When Au2PdCu3 in #123 is calculated with DFT-PBEsol, the atomic volume is 14 Å³/atom.

We ran GAM on RbKGe2H6 in #6 and found that its atomic volume is 19 Å³/atom.

We ran DFT-r2SCAN on Rb8Pt2AsP3 in #8 and found that its atomic volume is 39 Å³/atom.

We ran DFT-r2SCAN on Mg7In2 in #162 and found that its atomic volume is 23 Å³/atom.

We ran DFT-r2SCAN on AgTeCl2F4 in #139 and found that its atomic volume is 23 Å³/atom.

We ran PET-OMat-S (machine-learned potential) on Y2Co3Ge in P63/mmc and found that its atomic volume is 16 Å³/atom.

We ran PET-MAD-S 1.6 (machine-learned potential) on Ta2AuAl in #139 and found that its atomic volume is 17 Å³/atom.

We ran SevenNet-0 (machine-learned potential) on scheelite-type LiBiF4 and found that its atomic volume is 14 Å³/atom. In experiments on it, the volume is 13.25 Å³/atom (diffraction).

When LiCu3ZrTe4 in #215 is calculated with DFT-r2SCAN, the atomic volume is 26 Å³/atom.

We ran PET-OMat-S (machine-learned potential) on Ti5Co4Al in #123 and found that its atomic volume is 14 Å³/atom.

When MgHg3Te4 in #160 is calculated with PET-OMAD-S (machine-learned potential), the atomic volume is 34 Å³/atom.

We ran BLYP on Zr3Sn in Pm-3m and found that its atomic volume is 23 Å³/atom. Experimentally, Zr3Sn (Pm-3n) has a volume of 22.31 Å³/atom (diffraction).

We ran MACE-MPA-0+D3(BJ) (machine-learned potential) on BiSb5Se6Te3 in #8 and found that its atomic volume is 28 Å³/atom.

We ran DFT-PBEsol on Au2Zn3 in #164 and found that its atomic volume is 17 Å³/atom.

We ran MEAM (force field) on Co2Ni in #139 and found that its atomic volume is 11 Å³/atom.

We ran DFT-PBEsol on FrRbO4 in #12 and found that its atomic volume is 21 Å³/atom.

We ran SG4 on BaAgF6 in #12 and found that its atomic volume is 15 Å³/atom.

We ran DFT-HSE06 on Ba2TeSe in P4/mmm and found that its atomic volume is 35 Å³/atom.

We ran r²SCAN+rVV10 on Cr2CuAgSbS6 in #5 and found that its atomic volume is 22 Å³/atom.

We ran DFT-PBEsol on Ti4Co5Ag in #123 and found that its atomic volume is 13 Å³/atom.

We ran Stillinger-Weber (force field) on HgSe (mercury selenide) in #36 and found that its atomic volume is 28 Å³/atom. Measurements on HgSe (F-43m) find a volume of 28.07 Å³/atom (diffraction).

We ran DFT-PBEsol on orthorhombic nickel germanide and found that its atomic volume is 13 Å³/atom. Experimentally, it has a volume of 13.40 Å³/atom (diffraction).

When As2OSeS in C2/m is calculated with r²SCAN+D3(BJ), the atomic volume is 20 Å³/atom.

When SrNbIr in #129 is calculated with DFT-PBEsol, the atomic volume is 25 Å³/atom.